Simulation summary

Task: estimate the r2SCAN meta-GGA result for HfW2O8 (hafnium tungstate) in #12 (remark: relaxed again to a c axis 8% longer than its try's; without LO-TO splitting).
Answer: top zone-centre optical mode 1034 cm^-1

Task: estimate the r2SCAN meta-GGA result for Ruddlesden-Popper barium orthostannate in #139 (remark: without LO-TO splitting).
Answer: top zone-centre optical mode 602 cm^-1

Q: What does HSE06 hybrid DFT give for La3YO6 in #206 (remark: without LO-TO splitting)?
A: The top zone-centre optical mode is 537 cm^-1.

When CaWO4 (I41/a) is measured, the highest zone-centre phonon is 911 cm⁻¹ (room-temperature Raman scattering).
Task: estimate the r2SCAN+U result for CaWO4 (calcium tungsten oxide) in #13 (remark: without LO-TO splitting).
Answer: top zone-centre optical mode 910 cm^-1

Task: estimate the HSE06 hybrid DFT result for Er2GeO5 in C2/c (remark: without LO-TO splitting).
Answer: top zone-centre optical mode 837 cm^-1

Task: estimate the r2SCAN+D4 result for Hg2SiO4 in #70 (remark: without LO-TO splitting).
Answer: top zone-centre optical mode 952 cm^-1

Task: estimate the r2SCAN+U result for NiTeO3 (nickel tellurite) in #62 (remark: without LO-TO splitting).
Answer: top zone-centre optical mode 696 cm^-1

Task: estimate the r2SCAN meta-GGA result for Cs2Te4O9 (cesium tetratellurite) in #122 (remark: without LO-TO splitting).
Answer: top zone-centre optical mode 791 cm^-1

Task: estimate the r2SCAN meta-GGA result for Ca2Mn3O8 in #12 (remark: without LO-TO splitting).
Answer: top zone-centre optical mode 682 cm^-1

Task: estimate the r2SCAN+rVV10 result for α-tin(II) selenide (remark: without LO-TO splitting).
Answer: top zone-centre optical mode 193 cm^-1

Q: What does r2SCAN meta-GGA give for Al2Si2O7 in #15 (remark: without LO-TO splitting)?
A: The top zone-centre optical mode is 1130 cm^-1.

Q: What does HSE06 hybrid DFT give for Y2GeO5 (yttrium oxyorthogermanate) in #15 (remark: without LO-TO splitting)?
A: The top zone-centre optical mode is 831 cm^-1.

Q: What does HSE06 hybrid DFT give for Ba2LaSbO6 in #148 (remark: without LO-TO splitting)?
A: The top zone-centre optical mode is 734 cm^-1.

Q: What does r2SCAN meta-GGA give for SmBiO4 in #15 (remark: without LO-TO splitting)?
A: The top zone-centre optical mode is 637 cm^-1.

Q: What does HSE06 hybrid DFT give for warwickite MgGaO(BO3) (remark: without LO-TO splitting)?
A: The top zone-centre optical mode is 1477 cm^-1.

Q: What does r2SCAN meta-GGA give for Ruddlesden-Popper SrLa2Al2O7 (remark: without LO-TO splitting)?
A: The top zone-centre optical mode is 759 cm^-1.

Q: What does HSE06 hybrid DFT give for Sr6HfO8 in #225 (remark: without LO-TO splitting)?
A: The top zone-centre optical mode is 589 cm^-1.

Q: What does r2SCAN meta-GGA give for AgCd2InS4 in #31 (remark: without LO-TO splitting)?
A: The top zone-centre optical mode is 320 cm^-1.

Q: What does PBE0 give for Sr2Hf7O16 in R-3 (remark: without LO-TO splitting)?
A: The top zone-centre optical mode is 795 cm^-1.

Task: estimate the r2SCAN meta-GGA result for NpNbO4 in #15 (remark: without LO-TO splitting).
Answer: top zone-centre optical mode 723 cm^-1

When InTaO4 (P2/c) is measured, the highest zone-centre phonon is 829 cm⁻¹ (powder, Raman scattering).
Q: What does r2SCAN meta-GGA give for wolframite InTaO4 in P2/c (remark: without LO-TO splitting)?
A: The top zone-centre optical mode is 820 cm^-1.

Task: estimate the r2SCAN meta-GGA result for BiGaTeO6 in #149 (remark: without LO-TO splitting).
Answer: top zone-centre optical mode 712 cm^-1

Task: estimate the r2SCAN meta-GGA result for perovskite CaCrO3 (remark: without LO-TO splitting).
Answer: top zone-centre optical mode 744 cm^-1

Task: estimate the r2SCAN meta-GGA result for calcio-olivine (C2S) (remark: without LO-TO splitting).
Answer: top zone-centre optical mode 935 cm^-1

Q: What does HSE06 hybrid DFT give for La2Si3O9 in #176 (remark: without LO-TO splitting)?
A: The top zone-centre optical mode is 1073 cm^-1.

As measured, Ag3VO4 (C2/c) has a highest zone-centre phonon of 822 cm⁻¹ (powder, 295 K, Raman spectroscopy).
Task: estimate the HSE06 hybrid DFT result for monoclinic silver orthovanadate (remark: without LO-TO splitting).
Answer: top zone-centre optical mode 873 cm^-1

Q: What does HSE06 hybrid DFT give for Zn3O(SO4)2 in Cmcm (remark: without LO-TO splitting)?
A: The top zone-centre optical mode is 1237 cm^-1.